Simulation summary

[optB88-vdW+U] Bi1 Cr1 I6 (C2): total magnetic moment per atom = 0.38 μB/atom
[DD-RSH-CAM] Ge1 Mg2 O4 (I4/mmm): onset energy of strong light absorption (abs. coeff. 10/μm) = 7.622 eV, R(589 nm) = 6.507 %, optical constant n at 589 nm = 1.685, extinction coefficient κ (λ = 589 nm) = 0.000, optical constant n at 193 nm = 1.897, extinction coefficient κ (λ = 193 nm) = 0.002 [observed: Ge1 Mg2 O4 (Fd-3m): refractive index = 1.769 (powder, at 589 nm, grain immersion in white light)]
[r2SCAN+D3(BJ)] urea phase IV (CH4N2O), P = 0.5 GPa: lowest optical-branch frequency at the BZ center (negative for an imaginary mode) = 85.57 cm^-1
[r2SCAN+rVV10] Fe8 Mn1 Pd1 Pt2 (Amm2) (remark: not the ground state; doubtful: the cells may differ in a second way, such as a distortion that only some of them made, so their differences needn't come from the stated change): N(E) within ~0.4 eV of EF = 0.725 states/eV per atom
[GGA-PBEsol] Co1 Ga1 Ge1 (Pnma), (001) in-plane biaxial strain of -1.5%: average volume per atom = 14.2 Å³/atom
[HSE12] Co2 Np1 Si2 (I4/mmm) (remark: not the ground state): calculated band gap = 0.00 eV
[HSE] Ag1 Co3 In2 Ni2 (R3m), constrained to the Pd3Ni2AgIn2 lattice: N(E) within ~0.2 eV of EF = 0.278 states/eV per atom, spin polarization around the Fermi energy = -15.18 %, maximum site-projected spin moment = 2.008 μ_B
[r2SCAN+SOC] Ba4 Ga1 (I4/m): N(E) within ~0.2 eV of EF = 0.832 states/eV per atom
[r2SCAN+rVV10] TaTe2 (Pa-3): mass density = 9.066 g/cc, mean nearest-neighbour distance = 2.808 Å, cell length a = 6.837 Å, smallest separation between any tantalum atom and another atom = 2.808 Å [observed: TaTe2 (monoclinic, C2/m): density = 9.4 g/cm³ (298 K)]
[v2-sregTM] Ca3 Fe1 O8 Ru1 (R3m): total magnetic moment per atom = 0.43 μB/atom
[HISS] O9 Si4 Sr1 (C2): me* = 0.66 m₀
[MACE-MPA-0 (machine-learned potential)] Au1 V8 (I4/mmm): average volume per atom = 13.8 Å³/atom